Computed values

Compound  Symmetry  Case  Functional  Remark  Result  lab value
Al$_2$TaNbO$_8$  Cm  -  HSE06 hybrid DFT  -  ΔE$_f$ -3.00 eV atom⁻¹  -
CeAgCd$_2$  Fm$\bar{3}$m  -  GGA-PBEsol  -  a-axis lattice constant 7.070 Å  -
Co$_2$Pt$_3$Ni  P$\bar{3}$  neutral Co$_{\mathrm{Ni}}$ defect, 36 atoms per supercell, pure elements as reference  r2SCAN meta-GGA  doubtful: it includes the strain energy of another functional's geometry  formation energy -0.02 eV  -
zinc-blende AlAs  F-43m  (110) surface, 8.0 Å film  PBE0@PBE  -  CBM depth below vacuum 3.66 eV  AlAs (F-43m): electron affinity = 3.5 eV (approximate value)
BaLaPd$_2$Sb$_2$  P$\bar{3}$m1  Pb$_{\mathrm{Sb}}$ defect, on 1 of 8 sublattice sites  PET-OMat-S (machine-learned potential)  -  energy of substitution 1.34 eV  -
In$_3$NPSb  Cm  neutral V$_{\mathrm{Sb}}$ defect (site 1 of 2), 36 atoms per supercell  HSE06 hybrid DFT  -  DOS within ~0.4 eV of E$_F$ 0.074 states/eV per atom  -
IrCo$_2$Pt  P4/nmm  (100) slab, 3.7 Å slab  HSE06 hybrid DFT  -  calculated band gap 0.00 eV  -
LaIrGe  P2$_1$3  -  HSE06 hybrid DFT  -  calculated band gap 0.00 eV  LaIrGe (tI12 (LaPtSi), I41md): band gap = 0 eV (a metal, no gap)
Sr2AuSb  Fm-3m  (110) surface, 11.0 Å film  r2SCAN meta-GGA  -  valence band maximum below the vacuum level 3.26 eV  -
Mg$_4$RhNi  P4/mmm  -  GGA-PBEsol  -  cell volume per atom 16.6 A^3/atom  -
Ca2MgO3  P-3m1  P substituting for O (next to 3 Ca and 3 Mg), 1 in 12  optB86b-vdW  -  total spin magnetic moment of the cell 0.998 μB; highest spin moment of any atom 0.289 μB  -
LaGd$_3$Cd$_{12}$  P$\bar{6}$m2  -  GGA-PBEsol  -  density 8.700 g/cc; average nearest-neighbour interatomic distance 3.074 Å; a-axis lattice constant 6.632 Å; unit cell dimension c 9.818 Å; average distance d$_{avg}$ from Gd to the 12 nearest atoms 3.235 Å; average distance d$_{avg}$ from La to the 12 nearest atoms 3.267 Å  -
Ti2C  Fd-3m  S substituting for C, 25% S  DFT-LDA  -  DOS within ~0.4 eV of E$_F$ 0.853 states/eV per atom  -
Ca$_3$Zn  Pnma  (010) slab, 5.0 Å slab  r2SCAN meta-GGA  -  surface energy per unit area 0.56 J m⁻²  -
Hg3Zn5SSe7  Pm  -  AM05  -  calculated largest energy gap near the Fermi level 0.236 eV; calculated energy gap between occupied and unoccupied states 0.236 eV  -
KCr$_3$O$_8$  P$\bar{1}$  neutral V$_{\mathrm{O}}$ defect (site 2 of 3), 36 atoms per supercell  PBEsol+DMFT  -  highest long-lived on-site d-electron moment in the paramagnetic (PM) phase 2.816 μB; maximum equal-time d-shell moment 3.001 μB  -
Zr$_4$NiGa  I422  -  r2SCAN meta-GGA  -  cell volume per atom 19.3 A^3/atom  -
K$_2$MgC$_2$O$_6$  R$\bar{3}$m  Al$_{\mathrm{C}}$ defect, on 1 of 8 sublattice sites  r2SCAN meta-GGA  doubtful  energy of substitution 0.41 eV  -
BaAlGaSe4  Ama2  -  r2SCAN meta-GGA  doubtful: two programs disagree under PBEsol  orientationally averaged effective hole mass (harmonic average) 0.732 m_0  -
Ti2Sn  -  (10-10) film, about 8 Å thick, with Ga for the outermost Sn  WC  -  E$_{vac}$ − E$_F$ 3.92 eV  -
Sr$_4$PbS$_5$  I4/mmm  (100) slab, 4.2 Å slab  GGA-PBEsol  -  valence band maximum below the vacuum level 4.60 eV  -
rhombohedral LaGaO$_3$  R$\bar{3}$c  Ir$_{\mathrm{Ga}}$ defect, on 1 of 8 sublattice sites  r2SCAN+D3(BJ)  -  calculated largest energy gap near the Fermi level 3.037 eV; calculated energy gap between occupied and unoccupied states 3.037 eV  undoped LaGaO3 (Pnma): band gap = 4.4 eV
Sn$_2$GeSi  P2$_1$/m  (010) slab, H-terminated 4.3 Å slab  HSE06 hybrid DFT  -  calculated band gap 2.47 eV  -
SrZn$_2$AlSi  I4mm  neutral V$_{\mathrm{Al}}$ defect, 25 atoms per supercell, pure elements as reference  r2SCAN+SOC  doubtful  formation energy 1.39 eV  -